Calculated properties

Ga2TeS in P-3m1, +1.6% uniaxial strain along [1-100] / BEEF-vdW / volume: 29 Å³/atom
Li2RaGeSe4 in I-42m, -1.6% uniaxial strain along [100] / PBEsol / volume: 26 Å³/atom
AgCo$_4$ in I4/m / EAM (force field) / volume: 13 Å³/atom
La$_2$OsRhSi$_4$ in Amm2, uniaxially strained by -1% along [100] / PET-OMAD-S (machine-learned potential) / volume: 18 Å³/atom
Au2GeO3 in Imm2 / MACE-MPA-0 (machine-learned potential) / volume: 16 Å³/atom
VAu$_3$ in Pm$\bar{3}$m / HSE06 / volume: 17 Å³/atom
CClN in I4mm, external pressure of 1.5 GPa / r2SCAN+D3(BJ) / volume: 20 Å³/atom [expt.: CClN (Pmmn) at ambient pressure: volume = 21.63 Å³/atom (diffraction)]
ZrIrCo in Imma, -1% biaxial strain in the (010) plane / r2SCAN / volume: 15 Å³/atom
Pb$_5$S$_2$Se$_2$Te in C2/m, uniaxially strained by -2.25% along [010] / PBEsol / volume: 28 Å³/atom
La$_2$CoO$_4$ in Cmce / MACE-MPA-0 (machine-learned potential) / volume: 14 Å³/atom [expt.: volume = 13.50 Å³/atom (diffraction)]
K$_2$NaSmCl$_6$ in Fm$\bar{3}$m / r2SCAN / volume: 30 Å³/atom
CuAu-type InGaP$_2$, ε$_{biax}$ = +2.4% in the (001) plane / CHGNet 0.3.0 (machine-learned potential) / volume: 23 Å³/atom
ScGa3N4 in P-43m / HSE06 / volume: 12 Å³/atom
Hf$_3$Zr$_3$PtPd in R3 / r2SCAN / volume: 20 Å³/atom
Ca4Bi2O in I4/mmm / r2SCAN / volume: 27 Å³/atom
cyclododecasulfur (sulfur), ε$_{biax}$ = +0.8% in the (010) plane / r2SCAN+D3(BJ) / volume: 26 Å³/atom [expt.: unstrained S (Pnnm): volume = 26.05 Å³/atom (diffraction)]
Ge2BiO3 in C2/m / r2SCAN+rVV10 / volume: 17 Å³/atom
Ba4SbI5 in Immm / PET-OMAD-S (machine-learned potential) / volume: 47 Å³/atom
Ta3Si in I-4 / PBEsol / volume: 17 Å³/atom
Ag$_2$CdGeSe$_3$Te in Cm, uniaxially strained by +1% along [100] / HSE06 / volume: 28 Å³/atom
CoMo$_{11}$ in Immm / r2SCAN / volume: 15 Å³/atom
NaAlSe$_2$ in I$\bar{4}$2d / mBEEF (remark: doubtful: it relaxed to a cell whose proportions differ from the given one's by over 8%) / volume: 26 Å³/atom [expt.: NaAlSe2 (C2/c): volume = 24.88 Å³/atom (diffraction)]
Sr$_3$GeS in Pm$\bar{3}$m / MACE-MPA-0 (machine-learned potential) / volume: 36 Å³/atom
Mn$_4$Fe in I4/m / PBEsol (remark: doubtful: it relaxed to a cell whose proportions differ from the given one's by over 8%) / volume: 11 Å³/atom